First-principles data

| Crystal | Symmetry | Theory | Average volume per atom [Å3/atom] | measured |
|---|---|---|---|---|
| Rb2MgThSe4 | P2/m | r2SCAN+rVV10 | 30.2 | - |
| Cd2(BO3)F | Pnma | r²SCAN | 12.4 | - |
| C16H9NO2S | P-1 | r2SCAN+rVV10 | 10.6 | - |
| ZnCoAs2O7 | P21/c | r2SCAN+U | 12.2 | - |
| Na2ZrS3 | C2/m | r²SCAN | 21.0 | - |
| C11H11BrN2O2 | P21 | r2SCAN+rVV10 | 9.6 | - |
| CrTa2O5N | C2/m | r2SCAN+U | 11.2 | - |
| Hf2Cr3Si | R-3m | r²SCAN | 14.9 | - |
| BaTa(PO4)2 | C2/m | r²SCAN | 14.6 | - |
| Hf3NiPt2Al3 | P-62m | r²SCAN | 16.8 | - |
| Hf2Rh5AlB2 | P4/mbm | r²SCAN | 13.3 | - |
| BaZn3Al4 | P4/mmm | r²SCAN | 20.2 | - |
| TaV2Se2S4 | P3m1 | r2SCAN+rVV10 | 19.8 | - |
| NdCuGe2 | Cmcm | r²SCAN | 19.3 | - |
| V9O17 | P1 | r2SCAN+U | 10.0 | V9O17 (P-1): volume = 9.96 Å³/atom (diffraction) |
| UPCl10 | P-1 | r2SCAN+rVV10 | 27.6 | - |
| MnCoIr6 | P4/mmm | r²SCAN | 13.7 | - |
| Ti2AlSi2 | P4/mbm | r²SCAN | 14.8 | - |
| Rb4V3F10 | I4/mmm | r2SCAN+U | 15.7 | - |
| CrRh2Ir5 | I4/mmm | r²SCAN | 13.9 | - |
| Na3LiPb2O6 | C2/m | r²SCAN | 12.5 | - |
| MgSbS2I | C2/m | r2SCAN+rVV10 | 25.1 | - |
| YScHf2P4 | P2/m | r²SCAN | 19.2 | - |
| Sr4RhSn | C2/c | r²SCAN | 36.1 | - |
| BaZn12 | I4/mmm | r²SCAN | 16.6 | - |
| Hf4Ir3Cu | I4/mmm | r²SCAN | 17.4 | - |
| KPuSiSe4 | P-1 | r2SCAN+rVV10 | 28.0 | - |
| CrPd5S | P4/mmm | r²SCAN | 15.2 | - |
| RbNa8Ga3P6 | Pnma | r²SCAN | 23.5 | volume = 23.76 Å³/atom (200 K, diffraction) |
| Na2PbNiCl6 | R3 | r2SCAN+U+rVV10 | 24.2 | - |
| Sc3Ru4Sb | R-3m | r²SCAN | 16.2 | - |
| CuScSnS3 | P21/m | r²SCAN | 20.1 | - |